Calculations on monoclinic tantalum molybdenum oxide TaMoO₄(001) [P2₁/c] (t_film = 9.9 Å) with DFT-PBE (remark: doubtful: the cells may differ in a second way, such as a distortion that only some of them made, so their differences needn't come from the stated change) yield an electron affinity of 5.2 eV.
With DFT-HSE06, we obtain for orthorhombic Ga₂AlAsSb₂(010) [Imm2] (t_film = 8.6 Å) an electron affinity of 3.7 eV.
Calculations on the (100) surface of MgSb2O6 [P42/mnm] (4.7 Å film) with DFT-r2SCAN yield an electron affinity of 6.2 eV.
Calculations on a 2D sheet of 2H-WSSe (thickness 1 layer) with DFT-r2SCAN (remark: doubtful) yield an electron affinity of 3.4 eV.
Calculations on monoclinic Cd₂P₃I(001) [C2/c] (t_film = 3.7 Å) with PBE+D3(BJ) yield an electron affinity of 3.6 eV.
With DFT-PBE, we obtain for monoclinic ordered Hf₀.₅Zr₀.₅O₂(010) [P2₁/m] (t_film = 3.6 Å) an electron affinity of 2.5 eV.
Calculations on a 2D sheet of rhombohedral BiSbSeTe₂ [R3m] (thickness 1 layer) with DFT-PBE yield an electron affinity of 4.4 eV.
Calculations on the (001) surface of BiS2 [C2/m] (4.4 Å film) with DFT-PBE yield an electron affinity of 4.1 eV.
Calculations on monoclinic ordered Hf₀.₅Ti₀.₅O₂(100) [C2/m] (t_film = 5.0 Å) with DFT-PBE yield an electron affinity of 3.2 eV.
With HSE06@PBE, we obtain for zincblende Si₀.₅Sn₀.₅(110) (10.7 Å layer with hydrogen surface passivation) an electron affinity of 3.3 eV.
With PBE0@PBE, we obtain for monoclinic RbSO₂F(001) [P2₁/m] (t_film = 13.6 Å) an electron affinity of 1.3 eV.
With DFT-PBE, we obtain for rhombohedral ordered AlAs₀.₅Sb₀.₅(11-20) [R3m] (t_film = 6.3 Å) an electron affinity of 5.0 eV.
Calculations on monoclinic ordered Sn₀.₄Ge₀.₆Se₀.₂Te₀.₈(010) [Cm] (t_film = 4.2 Å) with DFT-HSE06 (remark: doubtful: the k-mesh, or the interpolation on it, may be too coarse) yield an electron affinity of 3.7 eV.
With revTPSS, we obtain for a (0001) film of SiO2 (about 9 Å thick, with Se for the outermost O) an electron affinity of 3.9 eV.
With revPBE, we obtain for the (110) facet of gallium phosphide GaP (t_film = 9.6 Å) an electron affinity of 4.2 eV. When it is measured, the electron affinity is 3.74 eV ((110) face, photoemission ionisation energy less the band gap).
With DFT-PBEsol, we obtain for orthorhombic gallium aluminum nitride Ga₂AlN₃(010) [Immm] (t_film = 6.2 Å) an electron affinity of 4.2 eV.
With DFT-r2SCAN, we obtain for a 2D sheet of ordered Sc₂Se₀.₅TeS₁.₅ (remark: doubtful) an electron affinity of 4.8 eV.
Calculations on a 2D sheet of trigonal MgBrI [P3m1] (2-layer stack) with DFT-r2SCAN (remark: doubtful) yield an electron affinity of 2.4 eV.
Calculations on a 2D sheet of brucite MgH₂O₂ (thickness 1 layer) with PBE+D3(BJ) yield an electron affinity of 1.3 eV.
With DFT-HSE06, we obtain for Ge(111) (16.6 Å layer with hydrogen surface passivation) an electron affinity of 3.9 eV.
Calculations on rhombohedral Be₃ZnS₂Te₂(11-20) [R3m] (t_film = 7.7 Å) with DFT-HSE06 yield an electron affinity of 3.0 eV.
With DFT-r2SCAN, we obtain for orthorhombic ordered Zr₀.₅Ti₀.₅O₂(100) [Pmma] (t_film = 7.8 Å) an electron affinity of 4.1 eV.
Calculations on a 2D sheet of orthorhombic ordered WSe₁.₅Te₀.₅ [Pmn2₁] (2-layer stack) with DFT (LDA) (remark: doubtful) yield an electron affinity of 3.7 eV.
Calculations on trigonal ZnGeN₂(11-20) [P3m1] (t_film = 9.6 Å) with DFT-HSE06 yield an electron affinity of 4.8 eV.